According to r2SCAN, orthorhombic Zn3S2Se (Immm, orthorhombic) has an atomic volume of 17 A^3/atom. According to PBEsol, monoclinic MgV2S4O2 (Cm, monoclinic) has a Debye temperature from elastic constants of 278.7 K. At the r2SCAN level, trigonal Mo4Si2CN (P-3m1, trigonal) shows an atomic volume of 13 A^3/atom. According to vdW-DF3-opt2, tetragonal LaMo2Si2C (P4/mmm, tetragonal) (+1.6% uniaxial strain along [110]) has a density of states N(E) averaged over approximately EF ± 0.2 eV of 0.480 states/eV per atom, a strain energy Es of 3.065 meV/atom and an axial stress under uniaxial loading (tensile positive) of 3.789 GPa. When unstrained CdTe (F-43m) is measured, the highest zone-centre phonon is 141 cm⁻¹ (Raman scattering). According to HSE06, wurtzite cadmium(II) telluride (P6_3mc, hexagonal) (+1% biaxial strain in the (11-20) plane) (remark: without LO-TO splitting) has a highest optical phonon frequency at Γ of 137 cm⁻¹. According to SOGGA, cubic SnAgGe (F-43m, cubic) (on the lattice of SnPtGe) (remark: without LO-TO splitting) has a highest optical phonon frequency at Γ of 171 cm⁻¹. At the MACE-MPA-0 (machine-learned potential) level, tetragonal ScPt5Si (P4/mmm, tetragonal) shows an atomic volume of 16 A^3/atom. At the r2SCAN level, Ti3NiPd2Ge3 (Amm2) (+1.5% uniaxial strain along [100]) shows a density of states N(E) averaged over approximately EF ± 0.2 eV of 0.510 states/eV per atom, a strain energy Es of 1.525 meV/atom and an axial stress under uniaxial loading (tensile positive) of 2.168 GPa. At the PET-MAD-S 1.6 (machine-learned potential) level, monoclinic Sn2Ge3S2Te3 (Cm, monoclinic) shows a lowest Γ-point phonon frequency excluding acoustic modes (imaginary reported as negative) of 37.60 cm⁻¹. According to evGW0@PBEsol, tetragonal ZnGa2SiN4 (I-42m, tetragonal) (on the lattice of ZnIn2SiN4) has a calculated VBM–CBM gap of 2.7 eV. At the PBEsol level, orthorhombic CsMg2Hg2As3 (Pmmm, orthorhombic) shows a calculated VBM–CBM gap of 0.0 eV. According to PBEsol, rhombohedral SrPd2Sb (R-3m, rhombohedral) (remark: without LO-TO splitting) has a highest optical phonon frequency at Γ of 190 cm⁻¹. According to r2SCAN, cubic Pt7Sn (Fm-3m, cubic) has a ΔHf of -0.2 eV per atom. At the PBEsol level, Na2Al2Po3Te (Fmm2) (remark: doubtful) shows a hole effective mass mh* harmonically averaged over directions of 0.386 m0. At the r2SCAN level, Mg3CdSTe3 (R3m) (on the lattice of Mg3ZnSTe3) shows a lowest Γ-point phonon frequency excluding acoustic modes (imaginary reported as negative) of 43.76 cm⁻¹, an average electronic part of the relative permittivity of 5.296, a mean long-wavelength refractive index of 2.301 and an extraordinary minus ordinary refractive index of -0.052. At the PBEsol level, Ag2LiAsTeSe3 (P1) shows a G_Hill of 8.38 GPa, a Young's modulus (Voigt–Reuss–Hill average) of 22.59 GPa, a highest zone-center phonon frequency of the computed cell of 373.7 cm⁻¹, a formation energy referenced to the I-4 phases of Ag2LiAsSe4 and Ag2LiAsTe4 of -8.700 meV/atom, a Voigt-Reuss-Hill Poisson ratio ν_VRH of 0.348 and a polycrystalline P-wave velocity of 2.534 km/s.